At the r2SCAN level, MgS2 in Pnnm, orthorhombic shows a mass density of 2.52 g/cm3, an E_hull (compound itself excluded from the hull) of 43 meV atom⁻¹ and an atomization energy per atom of 3.61 eV per atom. According to r2SCAN, for the best-conducting or the mean polarisation, ScZrN2 in R-3m, rhombohedral has a lowest plasmon energy for the most conductive or the average polarisation of 2.38 eV. According to r2SCAN, ScAg4 in I4/m, tetragonal has a volume per atom of 17.8 Å³ per atom. As measured, it has a volume of 17.58 Å³/atom (diffraction). At the phonons alone in PBEsol, at 300 K level, PdBe4Zn in F-43m, cubic shows an electron mean free path at 300 K of 17.1 nm. At the vdW-DF-cx level, Cs4Ag3Cl3 in R-3m, rhombohedral shows a mass density of 4.31 g/cm3 and a N(E_F) of 0.16 per eV per atom. According to PBEsol, Zr2RuCu in Fm-3m, cubic has an ω_ln of 12.8 meV, a London penetration depth λ_L in the clean limit of 56 nm, an intrinsic coherence length ξ_0 of 85 nm, a spread of SC gap Δ(k) over the FS of 42 % and a twice the first moment of the Eliashberg function α²F(ω) of 168 meV². According to r2SCAN+rVV10, CsK4SbTe in P4/mmm has a formation energy from the elements of -0.84 eV per atom. At the HSE06 level, Cs2AgSbI6 in R-3, rhombohedral shows a computed direct band gap of 2.08 eV. At the Boltzmann equation in PET-MAD, on a structure that the potential relaxed and DFT didn't level, rhombohedral LaAlO3 (temperature: 300) shows a Tr(κ_L)/3 at 300 K (BTE, ML interatomic potential) of 11.69 W/(m K), a largest principal value of the lattice thermal conductivity tensor at 300 K (machine learning interatomic potential, phonon BTE) of 12.84 W/(m K), a lattice thermal conductivity along the least conductive direction at 300 K (BTE, machine-learned potential) of 11.12 W/(m K), a lattice thermal conductivity anisotropy ratio κ_max/κ_min at 300 K (BTE, machine-learned potential) of 1.16, a direction-averaged LTC in the isotopically pure limit at 300 K (MLP-based phonon BTE) of 11.70 W/(m K) and an avg. phonon linewidth/frequency (300 K, BTE, ML potential) of 2.1 %. Experiment gives it a thermal conductivity of 9 W/(m K) (295 K). At the r2SCAN level, FeNb3N3 in Pmma, orthorhombic shows a net magnetization of 0.00 μ_B/atom. According to r2SCAN, BaW2P2 in I4/mmm, tetragonal has a solar absorptance α_s (flat surface) of 56 %, a plasmonic quality factor −ε_1/ε_2 at 633 nm of 0.00 and a spectral reflectance at 633 nm of 43 %. At the r2SCAN level, ZnAl in P63/mmc, hexagonal shows a solar absorptance α_s (flat surface) of 15 %, a plasmonic quality factor −ε_1/ε_2 at 633 nm of 1.41, a spectral reflectance at 633 nm of 86 %, a light transmittance τ_v of a layer of thickness 10 nm under daylight illumination of 7 %, a reflectivity difference ΔR between polarisations at λ = 633 nm of 2 points and an intermediate-to-maximum principal plasma frequency ratio of 0.89. According to r2SCAN+rVV10, from the optical spectrum, CsCl-type MgTl has a conduction-electron plasma energy of 9.56 eV. At the r2SCAN+rVV10 level, Be(SeCN)2 in Fdd2, orthorhombic (remark: without LO-TO splitting) shows a highest phonon wavenumber at q = 0 (without LO–TO splitting) of 2210 cm-1. According to the Bethe-Salpeter equation (on r2SCAN's bands, from G0W0's gap), 6H-Ba3SrTa2O9 (gap: G0W0) has a computed optical gap (first bright exciton, based on the G₀W₀ band gap) of 5.32 eV. According to r2SCAN+rVV10, Pt2H in P-4m2, tetragonal has a formation energy from the elements of 0.11 eV per atom.